First-principles data

Te2GeO6 (P21/c), (010) surface, 13.7 Å film by HSE06@PBE → theoretical lowest direct bandgap 4.003 eV
orthorhombic PdNiGe₂ (Pmn2₁), (100) surface plane, 3.5 Å thick layer by PBE → WF 4.8 eV
bcc elemental iron (Im3̄m), neutral hydrogen interstitial, pure-element reservoirs, 32-atom supercell by PBEsol → formation enthalpy 0.2 eV
3R-gallium(II) selenide, freestanding sheet, 3-layer stack by HSE06@PBE → E_vac − E_CBM 3.6 eV; vs experiment: GaSe (phase not stated): electron affinity 3.35 eV
rock salt barium monoselenide, (001) surface plane, 16.4 Å thick layer by PBE+rVV10L (remark: doubtful: it includes the strain energy of another functional's geometry) → E_surf 0.4 J/m²
orthorhombic CrTaO₄ (chromium(III) tantalate) (Cmmm), niobium at the tantalum position, 1-in-4 replacement by PW91 → theoretical HOMO-LUMO energy gap ΔE_HL 0.000 eV
monoclinic SnGeSeTe (Pm), neutral germanium on the tin site (next to 2 Se and 1 Te), 32-atom simulation cell by r²SCAN+rVV10 → mean outward relaxation of the nearest neighbours around the defect -0.093 angstrom, largest displacement of a host atom 0.114 angstrom
trigonal In₃PSb₂ (P3m1), (112̄0) surface plane, 4.5 Å thick layer by PBE+D3 → E_vac − E_CBM 3.7 eV
orthorhombic InSb (indium(III) antimonide) (Pmmn), (010) surface plane, 14.6 Å thick layer by PBEsol (remark: doubtful: it includes the strain energy of another functional's geometry) → E_surf 0.5 J/m²
tetragonal ScInN₂ (P4/mmm), germanium at the nitrogen position (next to 2 In and 4 Sc), 1-in-16 replacement by MACE-MPA-0 (machine-learned potential) → substitution energy 4.9 eV
Mo2SeTe3 (P21/m) by rev-vdW-DF2 → lattice parameter a 6.024 angstrom, b-axis lattice constant 3.481 angstrom, unit-cell edge length c 14.01 angstrom, mass density 7.389 g cm⁻³, ⟨d_NN⟩ 2.636 angstrom, β (conventional cell) 90.89 degrees
GeBiSbTe₄, freestanding sheet by LDA → lattice parameter a 4.199 angstrom, z_max − z_min of the atomic positions 10.97 angstrom
orthorhombic Cu₃Zn (Pmmm) by PBE (remark: doubtful: it includes the strain energy of another functional's geometry) → E_f 0.0 eV per atom; vs experiment: Cu3Zn (phase not stated): formation enthalpy -0.0781 eV/atom (298 K)
hexagonal MoSSe (P6̄m2), phosphorus at the selenium position, 1-in-8 replacement by HSE06 (remark: doubtful) → net magnetic moment of the simulation cell (spin only) 0.500 μB, maximum local spin moment 0.104 μB
SrRuO3 (Pnma), (100) surface, 11.0 Å film by PBE (remark: doubtful: it includes the strain energy of another functional's geometry) → E_surf 1.1 J/m²
PtSTe, freestanding sheet by LDA+SOC (remark: doubtful) → E_vac − E_CBM 4.2 eV
1T-hafnium disulphide, freestanding sheet, 3-layer stack by HSE06@PBE → VBM depth below vacuum 6.9 eV
orthorhombic NbHf₃O₈ (C222) by PBEsol (remark: doubtful) → near-Fermi-level density of states (DOS, window half-width ≈ 0.4 eV) 0.328 states/eV per atom
monoclinic TaSnSe₄ (P2/m) by rev-vdW-DF2 → volume 25 Å3/atom
orthorhombic TeO₃ (tellurium(VI) oxide) (Pnma), (100) surface plane, 13.2 Å thick layer by HSE06@PBE → theoretical E_gap 1.7 eV; vs experiment: bulk TeO3 (R-3c): band gap 3.1 eV (reanalysis of a published diffuse reflectance spectrum)
cubic SnSi₃C₄ (P4̄3m) by PBEsol → theoretical widest gap in the density of states around E_F 1.691 eV, theoretical HOMO-LUMO energy gap ΔE_HL 1.691 eV
Ge₄H, freestanding sheet by PBEsol → VBM depth below vacuum 4.3 eV
orthorhombic Pt₂GeSi (Pmn2₁), (100) surface plane, 7.3 Å thick layer by LDA (remark: doubtful: it includes the strain energy of another functional's geometry) → E_surf 1.8 J/m²
VCl₃ (vanadium trichloride), magnesium at the vanadium position in a sheet, 25% Mg substitution by PBE → WF 6.1 eV
monoclinic NiZnS₄ (P2₁/c) by PET-OMat-S (machine-learned potential) → volume 16 Å3/atom
tetragonal Fe₂Co₆PdPtNi₆ (I4̄2m) by PW91 (remark: doubtful: it includes the strain energy of another functional's geometry) → excess enthalpy over a mechanical mixture of P4̄m2 FeCo₃PtNi₃ and P4̄m2 FeCo₃PdNi₃ -2.143 meV/atom
monoclinic ZnSiO₃ (zinc metasilicate) (C2/m) by PBEsol (remark: without LO-TO splitting) → ω_max(Γ) 908 cm^-1
cubic TiSiO₄ (titanium orthosilicate) (F4̄3m), neutral native titanium interstitial, 24-atom simulation cell by PBEsol → largest displacement of a host atom 0.745 angstrom
4H-SnSe2 (P63mc), sheet, 3 layers by HSE06 → theoretical E_gap 1.1 eV; vs experiment: bulk SnSe2 (phase not stated): band gap 1.0 eV (single crystal, indirect)
monoclinic ZrTiSiGe (P2₁/m), (010) surface plane, 5.6 Å thick layer by PBEsol → WF 3.9 eV
SiO2 (C2221), (110) surface, 8.8 Å film by HSE06@PBE → E_vac − E_CBM 3.7 eV; vs experiment: SiO2 (amorphous): electron affinity 0.9 eV (300 K, approximate)
full-Heusler NbFe₂Al, (110) surface plane, 10.5 Å thick layer by r²SCAN (remark: doubtful: it includes the strain energy of another functional's geometry) → E_surf 3.0 J/m²